GGA-PBEsol run on Fe3Ir (P4/mmm, No. 123), (001) in-plane biaxial strain of +1.2% finished: (001) out-of-plane strain = -1.350 %
HSE run on Zr2TiCo2Si3 (Cmc21) finished: electronic DOS in a window of about ±0.4 eV centered on the Fermi energy = 0.504 states/eV per atom
vdW-DF-C09 run on HfAu4Zn (F-43m, No. 216) finished: formation energy from the elements = 0.0 eV per atom
HSE run on Mo4Co2NiAg (Pmm2, No. 25), constrained to the Mo4Co2CuNi lattice finished: calculated E_g = 0.0 eV
r2SCAN+rVV10 run on Sn2H2Cl4 (P21/c, No. 14), (001) in-plane biaxial strain of -1% finished: calculated E_g = 3.7 eV
HSE run on Sr2Ca2SbBiSe (I4mm, No. 107) finished: mass per unit volume = 4.460 g cm⁻³, average nearest-neighbor distance ⟨d_NN⟩ = 2.980 Å, cell parameter a = 5.342 Å, lattice constant c = 17.36 Å, Sr-site bond distance averaged over the first neighbor shell = 3.743 Å
PET-MAD-S 1.6 (machine-learned potential) run on In4Ga2P3As3 (P-4m2, No. 115) finished: B_0 = 63 GPa
GW (G0W0 from r2SCAN) run on MgSnHfO4 (Imma, No. 74) finished: calculated direct band gap = 2.751 eV
optB88-vdW run on ordered Sn1.5Ge3.5C (Cm, No. 8) finished: electronic DOS in a window of about ±0.4 eV centered on the Fermi energy = 0.341 states/eV per atom
r²SCAN run on MnCoB2 (Pmc21, No. 26), at a pressure of 2 GPa finished: calculated E_g = 0.0 eV
GGA-PBEsol run on KCuSe (P63/mmc, No. 194) finished: atomic volume = 24 Å3/atom; vs observed: volume 24.06 Å³/atom (diffraction)
rigid-ion Morse (force field) run on NiAs-type BaO (P63/mmc, No. 194), (11-20) in-plane biaxial strain of -2.4% finished: atomic volume = 20 Å3/atom
MACE-MPA-0 (machine-learned potential) run on Cs2SnCl3Br (I4mm) (remark: without LO-TO splitting) finished: maximum zone-center phonon frequency (no LO-TO splitting) = 159 1/cm
HSE run on GaNF (C2/m, No. 12) finished: calculated E_g = 3.8 eV
PET-MAD-S 1.6 (machine-learned potential) run on TlAgPtF6 (P312, No. 149) finished: formation energy from the elements = -1.6 eV per atom
GAM run on LaIrCoO6 (P312) finished: electronic DOS in a window of about ±0.2 eV centered on the Fermi energy = 0.329 states/eV per atom, spin polarisation near the Fermi level = -54.57 %, largest atomic spin magnetic moment = 1.139 μ_B